Calculated properties

[HSE06@PBE] wurtzite ZnS(11-20) (P63mc, No. 186), 3.8 Å film: calculated E_gap = 4.2 eV [experiment: bulk ZnS (2H, P63mc): band gap 3.91 eV (2 K, gap at Gamma)]
[r2SCAN] cobalt boride CoB (Pnma, No. 62), (001) face, 7.8 Å film: calculated E_gap = 0.0 eV [experiment: bulk CoB (Pnma): band gap 0 eV (a metal, no gap)]
[PBEsol+D3(BJ)] γ-GaSe (R3m), sheet, 1 layer: calculated E_gap = 2.0 eV [experiment: GaSe (R3m): band gap 2.3 eV (film, doped, 3 layers, 77 K, Scanning tunnelling spectroscopy)]
[HSE06] magnesium zinc oxide MgZnO2 (P4/mmm, No. 123): calculated E_gap = 3.5 eV [experiment: MgZnO2 (alloy, P63mc): band gap 4.5 eV (film)]
[HSE06@PBE] HfZrS2Se2 (Cm, No. 8): calculated E_gap = 1.3 eV
[r2SCAN] BiSi2NbO8(100) (I-4m2, No. 119), 6.8 Å film: calculated E_gap = 2.5 eV
[HSE06@PBE] InGaO3 (R-3): calculated E_gap = 3.3 eV [experiment: InGaO3 (β-Ga2O3 type, C2/m): band gap 3.3 eV (approximate)]
[PBEsol] wurtzite InN(10-10) (P63mc, No. 186), 6.1 Å film: calculated E_gap = 0.6 eV [experiment: bulk InN (P63mc): band gap 0.72 eV]
[r2SCAN0] Zn4SnGeSi2N8 (P1, No. 1): calculated E_gap = 4.1 eV
[r2SCAN] lithium tantalum niobium oxide Li2TaNbO6 (R-3, No. 148) (remark: doubtful: the cells may differ in a second way, such as a distortion that only some of them made, so their differences needn't come from the stated change): calculated E_gap = 3.3 eV
[HSE06] InAlAsSb(11-20) (P3m1, No. 156), 8.6 Å film: calculated E_gap = 1.8 eV
[optB88-vdW] manganese iron telluride Mn3FeTe4 (P-3m1, No. 164), (10-10) face, 10.6 Å film: calculated E_gap = 0.0 eV
[r2SCAN] Ga2B2N2SbAs (Pm, No. 6): calculated E_gap = 0.0 eV
[PBE] Zn2GeS4(101) (I-42m, No. 121), 14.0 Å film: calculated E_gap = 2.6 eV
[HSEsol] In3NAs2 (I-4m2, No. 119): calculated E_gap = 0.0 eV
[B3LYP] Mg6As2BiSb (Fmm2): calculated E_gap = 1.1 eV
[r2SCAN+D3(BJ)] In2TeSe, isolated sheet: calculated E_gap = 1.8 eV
[HSE06@PBE] MoSSe (Cm, No. 8): calculated E_gap = 1.3 eV [experiment: MoSSe (P3m1): band gap 1.96 eV (film, 1 layer, 13 K, scanning tunnelling spectroscopy)]
[HSE03] thallium titanium fluoride Tl2TiF6 (P-3m1, No. 164), (11-20) face, 11.8 Å film: calculated E_gap = 4.7 eV
[PBEsol] GaAl2BP4 (Pm, No. 6): calculated E_gap = 0.8 eV
[HSE06@PBE] Cd2PCl, (11-20) film, about 9 Å thick (on the ordered crystal's own axes), with Sb for the outermost P: calculated E_gap = 1.5 eV
[PBEsol] SnWS2TeSe (P3m1, No. 156): calculated E_gap = 0.0 eV
[HSE06@PBE] 2H-GaAs(11-20), 8.0 Å film: calculated E_gap = 2.0 eV [experiment: bulk GaAs (cubic, F-43m): band gap 1.42 eV (direct)]
[PBE+D3(BJ)] Mg2AuCd (Fm-3m), (110) surface, 4.7 Å film: calculated E_gap = 0.0 eV